Calculations on Sr₂SbBr (space group R3̄m) with DFT-HSE06 yield a V/N of 37 A^3/atom.

With DFT-r2SCAN, we obtain for Ir₂Co₃Ni₃ (space group Pmm2) (1 + 1 superlattice) a V/N of 12 A^3/atom.

Calculations on ordered Al₀.₅In₀.₅Se (space group P4/mmm) (1 + 1 superlattice) with rSCAN yield a computed electronic band gap of 0.0 eV.

Calculations on Sr₆SeTeS₄ (space group C2) with DFT-PBEsol yield an E_form of -2.1 eV per atom.

With Stillinger-Weber (force field), we obtain for ordered ZnS₀.₅Te₀.₂₅Se₀.₂₅ (space group I4̄) (1 + 1 superlattice) a polycrystalline shear modulus in the Voigt-Reuss-Hill approximation of 34.96 GPa, a modulus of elasticity (Hill average) of 91.80 GPa, a Γ-point frequency of the computational cell's topmost phonon branch of 436.5 cm⁻¹, a νH of 0.313, a vL (polycrystal) of 5.149 km s⁻¹ and a shear sound speed (polycrystalline) of 2.687 km s⁻¹.

With PBEsol+DMFT, we obtain for Ti₂Ni₃ (space group I4/mmm) a long-time d-shell moment in the paramagnet (maximum over sites) of 0.118 Bohr magnetons, a maximum instantaneous local moment of a d shell of 1.624 Bohr magnetons and a quasiparticle mass renormalisation of 1.258.

Calculations on TaOF₂ (space group P4/mmm) with DFT-HSE06 yield a computed electronic band gap of 0.0 eV.

Calculations on BaPtGaSnGe (space group Aem2) (1 + 1 superlattice) with MACE-MPA-0 (machine-learned potential) yield an incompressibility of 63 GPa.

Calculations on CeAuGe (space group P6₃mc) with DFT-HSE06 yield a maximum site-projected spin moment of 0.987 Bohr magnetons. Experiment gives it an ordered moment of 1.1 μB (for Ce, neutron powder diffraction).

Calculations on Fe₂PtPdSiGe (space group P4mm) (1 + 1 superlattice) with PBEsol+SOC yield a net magnetic moment μ of 0.6 μ_B/atom.

With MACE-MPA-0 (machine-learned potential), we obtain for LuNbCo₄ (space group F4̄3m) an E_form of -0.2 eV per atom.

Calculations on Fe₆RuIr (space group P6̄m2) (1 + 1 superlattice) with LAK yield an electronic DOS in a window of about ±0.4 eV centered on the Fermi energy of 1.162 states/eV per atom.